PBE gives Hf3Zr2C5 (R-3m) (+2% uniaxial strain along [0001]) an electronic density of states near the Fermi level (within about 0.2 eV) of 0.147 states/eV per atom, a ΔE vs. the undeformed cell of 6.565 meV atom⁻¹ and a uniaxial stress (tension positive) of 8.382 GPa.
PBE predicts that RuIr2Ni (P3m1) has an electronic density of states near the Fermi level (within about 0.2 eV) of 1.194 states/eV per atom and an avg. Fermi velocity vF of 3.596 10⁵ m/s.
RPBE predicts that HfSiTe (P4/nmm) has an electronic density of states near the Fermi level (within about 0.2 eV) of 0.155 states/eV per atom.
PBE gives SmLa (R-3m) (-0.75% uniaxial strain along [1-100]) an electronic density of states near the Fermi level (within about 0.2 eV) of 4.407 states/eV per atom, a spin polarization near EF of 64.89 %, a largest local spin magnetic moment μ_spin of 5.632 μB, a ΔE vs. the undeformed cell of 0.317 meV atom⁻¹ and a uniaxial stress (tension positive) of -0.284 GPa.
WC predicts that BaSrNb2O6 (Fm-3m) has an electronic density of states near the Fermi level (within about 0.2 eV) of 0.251 states/eV per atom.
Measurements on WN (phase not stated) find a Young's modulus of 390 GPa (single crystal). PBE gives WN (P63/mmc) an electronic density of states near the Fermi level (within about 0.2 eV) of 0.633 states/eV per atom, an avg. Fermi velocity vF of 4.657 10⁵ m/s, a modulus of rigidity (Hill average) of 109.0 GPa, a Hill-averaged Young's modulus of 297.5 GPa, a Hill-averaged Poisson ratio of 0.364 and a longitudinal wave velocity of the polycrystalline aggregate of 5.635 km/s.
Experiment gives unstrained Co2B (tetragonal CuAl2-type, I4/mcm) an ordered moment of 0.8 μB (for Co). LDA gives Co2B (I4/mcm) (+1% biaxial strain in the (001) plane) an electronic density of states near the Fermi level (within about 0.2 eV) of 1.150 states/eV per atom, a spin polarization near EF of -45.61 %, a largest local spin magnetic moment μ_spin of 0.699 μB, a ΔE vs. the undeformed cell of 2.690 meV atom⁻¹ and a direction-averaged in-plane stress σip (positive for tension) of 5.203 GPa.
r²SCAN predicts that Ca2TiCrO6 (P4/mmm) has an electronic density of states near the Fermi level (within about 0.2 eV) of 0.321 states/eV per atom, a spin polarization near EF of 100 % and a largest local spin magnetic moment μ_spin of 2.017 μB.
PBEsol gives InGa2AlSe6 (R3) (+1.6% biaxial strain in the (0001) plane) (remark: doubtful) an electronic density of states near the Fermi level (within about 0.2 eV) of 0.016 states/eV per atom.
PBE predicts that Pt2IrNiSi4 (Pm) has an electronic density of states near the Fermi level (within about 0.2 eV) of 0.254 states/eV per atom.
revPBE+D3(BJ) predicts that Sn3Si2Ge5 (R3m) (+0.8% uniaxial strain along [0001]) has an electronic density of states near the Fermi level (within about 0.2 eV) of 0.063 states/eV per atom.
r²SCAN predicts that Ba2VRuO6 (P4/mmm) (+1.2% shear strain between [100] and [001]) has an electronic density of states near the Fermi level (within about 0.2 eV) of 0.242 states/eV per atom and a largest local spin magnetic moment μ_spin of 1.070 μB.
PBE gives MoPtMn2 (F-43m) an electronic density of states near the Fermi level (within about 0.2 eV) of 1.127 states/eV per atom, an avg. Fermi velocity vF of 2.506 10⁵ m/s, a spin polarization near EF of -10.32 % and a largest local spin magnetic moment μ_spin of 3.152 μB.
PBEsol predicts that TiPtP2Cl2 (P2/m) (on the lattice of ZrPtP2Cl2) (remark: doubtful) has an electronic density of states near the Fermi level (within about 0.2 eV) of 0.297 states/eV per atom.
Measurements on unstrained NdMn2Si2 (I4/mmm) find an ordered moment of 2.83 μB (for Nd, 1.6 K, neutron diffraction). PBEsol+U gives NdMn2Si2 (I4/mmm) (+2.25% uniaxial strain along [110], other dimensions held) an electronic density of states near the Fermi level (within about 0.2 eV) of 0.590 states/eV per atom, a spin polarization near EF of -13.40 % and a largest local spin magnetic moment μ_spin of 2.953 μB.
r²SCAN gives LaAs (Fm-3m) (on the lattice of LaP) (remark: doubtful) an electronic density of states near the Fermi level (within about 0.2 eV) of 0.072 states/eV per atom.
PBEsol gives GaN (P-6m2) an electronic density of states near the Fermi level (within about 0.2 eV) of 0.277 states/eV per atom, an avg. Fermi velocity vF of 5.010 10⁵ m/s and an E − EWZ of 831.0 meV atom⁻¹.
LDA predicts that Si3C (P-3m1) has an electronic density of states near the Fermi level (within about 0.2 eV) of 0.276 states/eV per atom.
revPBE gives LaAgCu (P-6m2) (+2.25% shear strain between [1-100] and [11-20]) an electronic density of states near the Fermi level (within about 0.2 eV) of 0.712 states/eV per atom and an avg. Fermi velocity vF of 4.748 10⁵ m/s.
WC gives Ti (Im-3m) an electronic density of states near the Fermi level (within about 0.2 eV) of 2.168 states/eV per atom and an avg. Fermi velocity vF of 3.103 10⁵ m/s.
PBEsol gives Fe6PtNi (P4/mmm) (-1.5% uniaxial strain along [100], other dimensions held) an electronic density of states near the Fermi level (within about 0.2 eV) of 1.029 states/eV per atom, a spin polarization near EF of -50.50 %, a largest local spin magnetic moment μ_spin of 2.662 μB, a ΔE vs. the undeformed cell of 2.660 meV atom⁻¹ and a uniaxial stress (tension positive) of -4.576 GPa.
PBE predicts that TiMoCoAl5 (P4/mmm) has an electronic density of states near the Fermi level (within about 0.2 eV) of 0.727 states/eV per atom.
LDA predicts that TiNbN2 (Pmm2) (on the lattice of TiWN2) has an electronic density of states near the Fermi level (within about 0.2 eV) of 0.579 states/eV per atom and an avg. Fermi velocity vF of 2.991 10⁵ m/s.
PBE gives V2TaCrC4 (C2/m) (on the lattice of V2TaMoC4) an electronic density of states near the Fermi level (within about 0.2 eV) of 0.461 states/eV per atom, a spin polarization near EF of -9.90 % and a largest local spin magnetic moment μ_spin of 1.527 μB.
r²SCAN gives rutile RuO2 an electronic density of states near the Fermi level (within about 0.2 eV) of 0.491 states/eV per atom.
PW91 gives LaRh2As2 (P4/nmm) (-0.75% biaxial strain in the (001) plane) an electronic density of states near the Fermi level (within about 0.2 eV) of 0.646 states/eV per atom.
PBE predicts that TiTaC2 (R3m) (-1% biaxial strain in the (0001) plane) has an electronic density of states near the Fermi level (within about 0.2 eV) of 0.361 states/eV per atom, an avg. Fermi velocity vF of 4.860 10⁵ m/s, a ΔE vs. the undeformed cell of 2.708 meV atom⁻¹ and a direction-averaged in-plane stress σip (positive for tension) of -3.159 GPa.
PBE predicts that FeMnSSe (R3m) (remark: doubtful) has an electronic density of states near the Fermi level (within about 0.2 eV) of 0.451 states/eV per atom and a spin polarization near EF of 54.30 %.
PBE gives Ag2NiSn (Pmm2) (+4.5% biaxial strain in the (001) plane, other dimensions held) an electronic density of states near the Fermi level (within about 0.2 eV) of 0.612 states/eV per atom, a ΔE vs. the undeformed cell of 43.58 meV atom⁻¹ and a direction-averaged in-plane stress σip (positive for tension) of 7.880 GPa.
PBEsol gives TiCrCSi (R3m) (-1.5% uniaxial strain along [0001]) an electronic density of states near the Fermi level (within about 0.2 eV) of 0.916 states/eV per atom, an avg. Fermi velocity vF of 2.341 10⁵ m/s, a ΔE vs. the undeformed cell of 1.817 meV atom⁻¹ and a uniaxial stress (tension positive) of -3.522 GPa.
AM05 gives Ga3InN4 (I4/mmm) (on the lattice of Sc3InN4) (remark: doubtful) an electronic density of states near the Fermi level (within about 0.2 eV) of 0.077 states/eV per atom.
PBE predicts that GeHf2C2Sn (P3m1) has an electronic density of states near the Fermi level (within about 0.2 eV) of 0.307 states/eV per atom.